{"compound": "InGaN2", "space_group": "P3m1", "system": "+2% biaxial strain in the (10-10) plane", "method": "GFN1-xTB (tight binding)", "atomic volume [Å3/atom]": 15.3}
{"compound": "In2Ge2O7", "space_group": "Fd-3m", "method": "RPBE", "atomic volume [Å3/atom]": 11.2, "experimental value": "In2Ge2O7 (C2/m): volume = 12.54 Å³/atom (diffraction)"}
{"compound": "TiSnS4", "space_group": "P-4m2, No. 115", "method": "DFT-PBEsol", "formation energy [eV per atom]": -0.73}
{"compound": "AuTe2I", "space_group": "Pmma, No. 51", "method": "DFT-PBE", "atomic volume [Å3/atom]": 32.5, "experimental value": "volume = 30.24 Å³/atom (diffraction)"}
{"compound": "Pb2ZrRuO6", "space_group": "R3m, No. 160", "system": "with the lattice vectors of Pb2ZrSnO6", "method": "DFT-PBEsol", "magnetic moment per atom [μB per atom]": 0.20}
{"compound": "Mn2Fe5Ni", "space_group": "Amm2, No. 38", "method": "MEAM (force field)", "shear modulus (VRH average) [GPa]": 71.77, "Hill-averaged Young's modulus [GPa]": 187.4}
{"compound": "Ti3N2O3", "space_group": "Cm, No. 8", "system": "-1% equibiaxial strain in (010)", "method": "DFT-PBEsol", "calculated minimum vertical band gap [eV]": 1.699}
{"compound": "Cs2SnI6 double perovskite", "system": "(001) biaxial strain, ε_∥ = +1.5%, ε_⊥ = 0", "method": "HSEsol", "calculated band gap [eV]": 0.72}